Simulation summary

When Ga2O3 (C2/m) is measured, the volume is 10.44 Å³/atom (273 K, diffraction). We ran PET-OMAD-S (machine-learned potential) on β-Ga2O3 in C2/m and found that its volume is 10.6 Å^3/atom. When BaMgOPo in P6_3mc, #186 (+1% (0001) biaxial strain) is calculated with r²SCAN+D4, the volume is 28.6 Å^3/atom. When In3BAsSb3 in R3m, #160 is calculated with DFT (LDA) (remark: doubtful: it includes the strain energy of another functional's geometry), the formation energy from the elements is 0.20 eV atom⁻¹. Measurements on AlSb (F-43m) find a volume of 28.86 Å³/atom (diffraction). When AlSb in F-43m is calculated with AFQMC, the volume is 28.9 Å^3/atom. When ilmenite-type ZnSnO3 (+2.4% uniaxial deformation along [0001]) is calculated with PET-MAD-S 1.6 (machine-learned potential), the volume is 11.6 Å^3/atom. We ran rev-vdW-DF2 on HgZn4S5 in I-4m2, #119 and found that its average electron effective mass is 0.13 m0. We ran HSEsol on SrPt2In2 in I4/mmm, #139 and found that its volume is 22.5 Å^3/atom. When KAuS2 in P4/mbm is calculated with M08-SO, the computed E_gap is 4.39 eV. We ran WC on nine-layer rhombohedral BaRuO3 (+1.6% uniaxial deformation along [0001]) and found that its near-Fermi-level density of states (DOS, window half-width ≈ 0.4 eV) is 0.595 states/eV per atom. We ran DFT-PBEsol on Li2LaLuTe4 in P2/m, #10 and found that its bulk modulus K is 35 GPa. When NbTa3Si2 in Fmm2, #42 is calculated with DFT-HSE06, the formation energy from the elements is -0.68 eV atom⁻¹. We ran DFT-r2SCAN on Ruddlesden–Popper Cs3Cd2Cl7 and found that its a-axis lattice constant is 5.277 Å, its c-axis length is 27.44 Å, its density is 3.788 g/cm3 and its ⟨d_NN⟩ is 2.853 Å. When In2CoNiSb2 in R3m, #160 (+1% (10-10) biaxial strain) is calculated with N12, the near-Fermi-level density of states (DOS, window half-width ≈ 0.2 eV) is 0.382 states/eV per atom, the E(ε) − E(0) is 1.692 meV atom⁻¹ and the average in-plane stress (tensile positive) is 1.520 GPa. In experiments on Ga0.6In0.4As (alloy, F-43m), the band gap is 0.9 eV (polycrystal, direct, n-type, extrapolated to 0 K, optical absorption). We ran r²SCAN+SOC on In2Ga3As5 in I-4m2, #119 and found that its computed lowest direct band-gap energy E_dir is 0.300 eV. We ran DFT-r2SCAN on Cs2TeO4 in I-42m, #121 and found that its minimum optical phonon frequency ω_min at the Γ point (imaginary modes negative) is 23.07 cm^-1, its average ε_∞ is 2.076, its direction-averaged n(0) is 1.441 and its linear birefringence (e-ray index minus o-ray index) is -0.009. When β-BeO (-2% uniaxial deformation along [110]) is calculated with Tersoff (force field), the minimum optical phonon frequency ω_min at the Γ point (imaginary modes negative) is 197.5 cm^-1.